{"formula": "rhombohedral Zn2HgCdS4", "sg": "R3m, No. 160", "xc": "hybrid DFT (HSE06)", "calculated direct gap Eg,dir [eV]": 1.732}
{"formula": "tetragonal Ga4BAs5", "sg": "I-4m2, No. 119", "case": "ε_[100] = +1%, uniaxial", "xc": "r²SCAN+D4", "calculated direct gap Eg,dir [eV]": 0.731}
{"formula": "trigonal SrCd2As2", "sg": "P-3m1, No. 164", "xc": "hybrid DFT (HSE06)", "calculated direct gap Eg,dir [eV]": 0.884}
{"formula": "trigonal IrAgK2Cl6", "sg": "P-3m1, No. 164", "case": "uniaxial strain ∥ [1-100]: +1%, transverse dimensions constant", "xc": "DFT-PBEsol", "calculated direct gap Eg,dir [eV]": 1.865}
{"formula": "YSc2AlN4", "sg": "R-3m", "case": "at 6 GPa", "xc": "hybrid DFT (HSE06)", "calculated direct gap Eg,dir [eV]": 2.299}
{"formula": "RaCd2Sb2", "sg": "P-3m1", "case": "at 6 GPa", "xc": "r²SCAN-L", "calculated direct gap Eg,dir [eV]": 0.478}
{"formula": "β-cristobalite silica", "sg": "I-42d, No. 122", "case": "ε_[110] = -1%, uniaxial", "xc": "sX-LDA", "calculated direct gap Eg,dir [eV]": 7.418, "measured": "unstrained SiO2 (P42/mnm): optical gap = 8.75 eV (single crystal, 290 K, optical absorption threshold)"}
{"formula": "orthorhombic Ga2InP3", "sg": "Imm2, No. 44", "xc": "B1WC", "calculated direct gap Eg,dir [eV]": 2.098}
{"formula": "monoclinic BAl2N3", "sg": "Cc, No. 9", "case": "+2% (100) biaxial strain, out-of-plane dimension fixed", "xc": "hybrid DFT (HSE06)", "calculated direct gap Eg,dir [eV]": 4.521}
{"formula": "SrGeF", "sg": "R-3m", "xc": "hybrid DFT (HSE06)", "calculated direct gap Eg,dir [eV]": 1.119}
{"formula": "orthorhombic Al6Os3Ti2Hf", "sg": "Imm2, No. 44", "xc": "hybrid DFT (HSE06)", "calculated direct gap Eg,dir [eV]": 0.581}
{"formula": "monoclinic InY7O12", "sg": "Pm, No. 6", "xc": "r²SCAN0", "calculated direct gap Eg,dir [eV]": 5.068}
{"formula": "black orthorhombic cesium lead iodide", "case": "(001) in-plane biaxial strain of -0.5%", "xc": "hybrid DFT (HSE06)", "calculated direct gap Eg,dir [eV]": 3.311, "E_strained − E_unstrained [meV atom⁻¹]": 0.150, "avg. in-plane stress (+ = tension) [GPa]": -0.101}
{"formula": "tetragonal hafnium oxide (HfO2)", "sg": "P4_2/nmc, No. 137", "case": "(001) in-plane biaxial strain of -1.2%", "xc": "hybrid DFT (HSE06)", "calculated direct gap Eg,dir [eV]": 6.482, "measured": "unstrained HfO2 (phase not stated): smallest direct gap = 5.9 eV"}
{"formula": "tetragonal Ag2HgI4", "sg": "I-42m, No. 121", "xc": "DFT (LDA)", "calculated direct gap Eg,dir [eV]": 1.170, "measured": "Ag2HgI4 (I-4): band gap = 2.45 eV (nanostructure, diffuse reflectance)"}
{"formula": "K2NaTa3O9", "sg": "P-3m1", "xc": "DFT (r2SCAN)", "calculated direct gap Eg,dir [eV]": 2.893}
{"formula": "Cd3ZnTe3S", "sg": "Pmm2", "case": "+2% uniaxial strain along [001]", "xc": "hybrid DFT (HSE06)", "calculated direct gap Eg,dir [eV]": 1.219, "E_strained − E_unstrained [meV atom⁻¹]": 1.150, "tension-positive uniaxial stress [GPa]": 0.612}
{"formula": "monoclinic SnCu2BaS2Se2", "sg": "C2, No. 5", "xc": "DFT-PBEsol", "calculated direct gap Eg,dir [eV]": 0.850, "measured": "SnCu2BaS2Se2 (P31): band gap = 1.63 eV"}
{"formula": "cubic silicon tetrafluoride (SiF4)", "sg": "I-43m, No. 217", "xc": "TPSS", "calculated direct gap Eg,dir [eV]": 9.085}
{"formula": "Cd2HgSe3", "sg": "Cmc21", "xc": "hybrid DFT (HSE06)", "calculated direct gap Eg,dir [eV]": 1.009}
{"formula": "monoclinic Li5HBr3F", "sg": "Cm, No. 8", "xc": "DFT (r2SCAN)", "calculated direct gap Eg,dir [eV]": 4.801}
{"formula": "In5P4Sb", "sg": "Cm", "case": "+1% uniaxial strain along [100]", "xc": "Hartree-Fock", "calculated direct gap Eg,dir [eV]": 5.799}
{"formula": "BeAg2I3Br", "sg": "Cm", "xc": "DFT-PBEsol", "calculated direct gap Eg,dir [eV]": 2.342}
{"formula": "tetragonal CdMgSi2P4", "sg": "I-4, No. 82", "case": "(001) in-plane biaxial strain of +2.4%", "xc": "DFT (r2SCAN)", "calculated direct gap Eg,dir [eV]": 1.521}